1. MgGeN2 (P3m1): DFT (LDA) (remark: doubtful; without LO-TO splitting) highest-frequency Γ mode without LO–TO splitting 835 cm-1
2. ideal β-cristobalite germanium(IV) oxide (Fd-3m): HSEsol calculated minimum direct energy gap 4.894 eV; vs experimental value: GeO2 (rutile, P42/mnm): band gap 4.68 eV (10 K, optical absorption)
3. ordered Si0.5Ge0.5 (P-6m2), uniaxial strain ∥ [11-20]: +1%: GFN1-xTB (tight binding) (remark: doubtful: the gap is so narrow that the bands may be crossed or inverted) calculated energy band gap 0.14 eV; vs experimental value: Si0.5Ge0.5 (alloy, amorphous): optical gap 1.45 eV (film, hydrogenated a-Si,Ge:H, about 50 at.% Ge, glow discharge, Tauc plot)
4. PtAu2 (Cmcm): PET-OMat-S (machine-learned potential) ΔEf 0.02 eV/atom
5. MgPbO2 (P4mm): PBE+D3(BJ) ρ_calc 6.522 g/cm³, ⟨dNN⟩ 2.105 Å, unit cell dimension a 3.998 Å, c-axis lattice parameter 4.198 Å, mean distance between the lead site and the 4 closest atoms 2.351 Å
6. spinel CdY2Se4 (Fd-3m): DFT (PBEsol) ρ_calc 5.128 g/cm³, ⟨dNN⟩ 2.699 Å, unit cell dimension a 11.62 Å, mean distance between the yttrium site and the 6 closest atoms 2.833 Å; vs experimental value: a = 11.65 Å (spinel)
7. beta-zinc pyrovanadate (C2/m), 6 GPa: DFT (PBE) unit cell dimension a 6.442 Å, b lattice parameter 8.448 Å, c-axis lattice parameter 4.975 Å, ρ_calc 4.351 g/cm³, ⟨dNN⟩ 1.770 Å, shortest V–neighbor distance in the first coordination shell 1.704 Å
8. RbGaO2 (Fd-3m), -1% biaxial strain in the (001) plane: DFT (PBEsol) average volume per atom 18.2 Å³/atom
9. TiSi3O8 (P3m1), (10-10) biaxial strain, ε = +3%: GLLB-SC (remark: doubtful) CBM effective mass 7.13 mₑ
10. LaYAl2O6 (P4/mmm), (001) biaxial strain, ε = +3%: DFT (PBE) strain-induced change in total energy 21.08 meV per atom, average of the two in-plane principal stresses (tension taken as positive) 10.11 GPa
11. ordered W0.5Mo0.5Se2 (P-6m2), (0001) biaxial strain, ε = +2.4%: PBE+D3(BJ) (remark: without LO-TO splitting) highest-frequency Γ mode without LO–TO splitting 341 cm-1
12. LiAg2Al (Fm-3m): DFT (PBE) density of states within about 0.2 eV of the Fermi energy 0.279 states/eV per atom, mean Fermi speed 12.02 10⁵ m/s, Hill shear modulus 33.87 GPa, Young's modulus (Voigt–Reuss–Hill average) 88.14 GPa, elastic stiffness c11 95.26 GPa, elastic stiffness c12 63.29 GPa